{"formula": "monoclinic Ag7Te3Se", "sg": "Cm", "case": "neutral Te antisite on the Ag site (site 2 of 5), supercell of 33 atoms", "xc": "OFR2", "electronic DOS in a window of about ±0.4 eV centered on the Fermi energy [states/eV per atom]": 0.361}
{"formula": "FeCo2S4", "sg": "I41/amd", "case": "Cr substituting for Fe, 1 in 4", "xc": "r²SCAN+rVV10", "electronic DOS in a window of about ±0.4 eV centered on the Fermi energy [states/eV per atom]": 0.748}
{"formula": "orthorhombic IrCoTi", "sg": "Imma", "xc": "r²SCAN-L", "electronic DOS in a window of about ±0.4 eV centered on the Fermi energy [states/eV per atom]": 1.386}
{"formula": "orthorhombic GaZn3Hf2", "sg": "Pmm2", "case": "neutral Zn vacancy defect (next to 1 Ga and 2 Zn), supercell of 36 atoms", "xc": "DFT (PBEsol)", "electronic DOS in a window of about ±0.4 eV centered on the Fermi energy [states/eV per atom]": 0.486}
{"formula": "PrNiZn", "sg": "P-62m", "xc": "HSE06 hybrid DFT", "remark": "doubtful: it relaxed to a cell whose proportions differ from the given one's by over 8%", "electronic DOS in a window of about ±0.4 eV centered on the Fermi energy [states/eV per atom]": 0.547, "spin polarisation near the Fermi level [%]": 2.00, "largest single-site spin moment (m_max) [Bohr magnetons]": 2.043}
{"formula": "tetragonal Pd9Zr2Y", "sg": "P4/mmm", "case": "neutral Zr antisite on the Pd site (site 1 of 4), supercell of 24 atoms", "xc": "r2SCAN meta-GGA", "electronic DOS in a window of about ±0.4 eV centered on the Fermi energy [states/eV per atom]": 0.413}
{"formula": "monoclinic ZnNi2Co3Si9", "sg": "C2/m", "case": "two solute atoms near each other", "xc": "DFT (PBEsol)", "electronic DOS in a window of about ±0.4 eV centered on the Fermi energy [states/eV per atom]": 0.327}
{"formula": "monoclinic Ti2S2SeTe", "sg": "Pm", "xc": "r²SCAN+D3(BJ)-ATM", "electronic DOS in a window of about ±0.4 eV centered on the Fermi energy [states/eV per atom]": 0.580}
{"formula": "orthorhombic Ir5Sc6", "sg": "Immm", "xc": "HSE06 hybrid DFT", "electronic DOS in a window of about ±0.4 eV centered on the Fermi energy [states/eV per atom]": 0.350}
{"formula": "tetragonal Au14MnMg", "sg": "P4/mmm", "xc": "r2SCAN meta-GGA", "electronic DOS in a window of about ±0.4 eV centered on the Fermi energy [states/eV per atom]": 0.302, "spin polarisation near the Fermi level [%]": -8.10, "largest single-site spin moment (m_max) [Bohr magnetons]": 4.482}
{"formula": "trigonal Ti2HfCr3N6", "sg": "P3m1", "case": "neutral Ti vacancy defect (site 2 of 2), supercell of 48 atoms", "xc": "HSE06 hybrid DFT", "electronic DOS in a window of about ±0.4 eV centered on the Fermi energy [states/eV per atom]": 0.151, "spin polarisation near the Fermi level [%]": -37.08, "cell spin magnetic moment [Bohr magnetons]": 31.18, "largest single-site spin moment (m_max) [Bohr magnetons]": 2.577}
{"formula": "cubic In5Sr", "sg": "F-43m", "xc": "rev-vdW-DF2", "electronic DOS in a window of about ±0.4 eV centered on the Fermi energy [states/eV per atom]": 0.572}
{"formula": "antiperovskite copper palladium nitride", "case": "substitutional S on the N site, on 1 of 8 sublattice sites", "xc": "rev-vdW-DF2", "electronic DOS in a window of about ±0.4 eV centered on the Fermi energy [states/eV per atom]": 0.166}
{"formula": "monoclinic In3Cu8Mg", "sg": "Cm", "case": "substitutional Cd on the In site (next to 12 Cu, 1 In and 3 Mg), on 1 of 9 sublattice sites", "xc": "HSE06 hybrid DFT", "electronic DOS in a window of about ±0.4 eV centered on the Fermi energy [states/eV per atom]": 0.307}
{"formula": "cubic perovskite BaMoO3", "sg": "Pm-3m", "case": "Ti substituting for Ba, 1 in 8", "xc": "OFR2", "remark": "doubtful: the cell's symmetry or starting geometry may have kept it from a lower structure", "electronic DOS in a window of about ±0.4 eV centered on the Fermi energy [states/eV per atom]": 0.489, "cell spin magnetic moment [Bohr magnetons]": 0.000, "largest single-site spin moment (m_max) [Bohr magnetons]": 0.000}
{"formula": "face-centered cubic nickel", "xc": "DFT-LDA", "electronic DOS in a window of about ±0.4 eV centered on the Fermi energy [states/eV per atom]": 1.585, "spin polarisation near the Fermi level [%]": -60.65, "largest single-site spin moment (m_max) [Bohr magnetons]": 0.626, "measured": "ordered moment = 0.62 μB (for Ni, neutron scattering)"}
{"formula": "CoNi2CuAl4", "sg": "R-3m", "case": "neutral Cu vacancy, 32-atom cell", "xc": "DFT-LDA", "electronic DOS in a window of about ±0.4 eV centered on the Fermi energy [states/eV per atom]": 0.379}
{"formula": "rhombohedral NiPt2Ge4", "sg": "R-3m", "case": "neutral Pt vacancy defect, supercell of 28 atoms", "xc": "r2SCAN meta-GGA", "electronic DOS in a window of about ±0.4 eV centered on the Fermi energy [states/eV per atom]": 0.365}
{"formula": "tetragonal Rh4ThB4", "sg": "P42/nmc", "case": "substitutional Gd on the Th site, on 1 of 4 sublattice sites", "xc": "HSEsol", "electronic DOS in a window of about ±0.4 eV centered on the Fermi energy [states/eV per atom]": 0.304, "spin polarisation near the Fermi level [%]": -0.36, "cell spin magnetic moment [Bohr magnetons]": 7.072, "largest single-site spin moment (m_max) [Bohr magnetons]": 7.064}
{"formula": "hexagonal Nb3Se4", "sg": "P63/m", "xc": "HSE06 hybrid DFT", "electronic DOS in a window of about ±0.4 eV centered on the Fermi energy [states/eV per atom]": 0.294}
{"formula": "trigonal Zn3Rh2MgSi2", "sg": "P3m1", "case": "neutral Zn vacancy defect (next to 4 Rh, 3 Si and 4 Zn), supercell of 32 atoms", "xc": "HSE06 hybrid DFT", "electronic DOS in a window of about ±0.4 eV centered on the Fermi energy [states/eV per atom]": 0.247}
{"formula": "Pd3Cu3In2", "sg": "Pmmm", "xc": "HISS", "electronic DOS in a window of about ±0.4 eV centered on the Fermi energy [states/eV per atom]": 0.248}
{"formula": "orthorhombic IrRu5V2", "sg": "Amm2", "case": "neutral Ru antisite on the vanadium site (site 2 of 2), supercell of 32 atoms", "xc": "DFT (PBEsol)", "electronic DOS in a window of about ±0.4 eV centered on the Fermi energy [states/eV per atom]": 1.064}
{"formula": "cubic ZnPdRhFe", "sg": "F-43m", "case": "neutral Rh vacancy defect, supercell of 32 atoms", "xc": "r2SCAN meta-GGA", "electronic DOS in a window of about ±0.4 eV centered on the Fermi energy [states/eV per atom]": 0.531, "spin polarisation near the Fermi level [%]": -53.55, "cell spin magnetic moment [Bohr magnetons]": 32.41, "largest single-site spin moment (m_max) [Bohr magnetons]": 3.468}
{"formula": "rhombohedral Cu2AgCo2", "sg": "R-3m", "xc": "r²SCAN+rVV10", "electronic DOS in a window of about ±0.4 eV centered on the Fermi energy [states/eV per atom]": 0.548, "spin polarisation near the Fermi level [%]": -51.69, "largest single-site spin moment (m_max) [Bohr magnetons]": 1.944}
{"formula": "monoclinic Pd2Sc3Ge4", "sg": "C2/m", "case": "neutral interstitial H atom, supercell of 27 atoms", "xc": "HSE06 hybrid DFT", "electronic DOS in a window of about ±0.4 eV centered on the Fermi energy [states/eV per atom]": 0.255}
{"formula": "C11b AlCr2", "sg": "I4/mmm", "xc": "SCAN+rVV10", "electronic DOS in a window of about ±0.4 eV centered on the Fermi energy [states/eV per atom]": 0.700}
{"formula": "trigonal Sn3PtRh2La3", "sg": "P31m", "case": "neutral Sn vacancy defect, supercell of 27 atoms", "xc": "WC", "electronic DOS in a window of about ±0.4 eV centered on the Fermi energy [states/eV per atom]": 0.580}
{"formula": "orthorhombic Mo2W3GeSi9", "sg": "Fmm2", "case": "neutral Ge antisite on the W site (next to 3 Ge and 7 Si), supercell of 45 atoms", "xc": "HSE12s", "electronic DOS in a window of about ±0.4 eV centered on the Fermi energy [states/eV per atom]": 0.159}
{"formula": "Y5Ge3", "sg": "P63/mcm", "case": "Sb substituting for Ge, 1 in 12", "xc": "vdW-DF-cx", "electronic DOS in a window of about ±0.4 eV centered on the Fermi energy [states/eV per atom]": 0.658}
{"formula": "tetragonal PdCo2", "sg": "I4/mmm", "case": "substitutional Cu on the Pd site, 11.1% Cu substitution", "xc": "DFT (PBEsol)", "electronic DOS in a window of about ±0.4 eV centered on the Fermi energy [states/eV per atom]": 1.008, "spin polarisation near the Fermi level [%]": -59.88, "cell spin magnetic moment [Bohr magnetons]": 33.07, "largest single-site spin moment (m_max) [Bohr magnetons]": 1.719}
{"formula": "hexagonal NiLaGe", "sg": "P63/mmc", "xc": "SCAN", "electronic DOS in a window of about ±0.4 eV centered on the Fermi energy [states/eV per atom]": 0.875}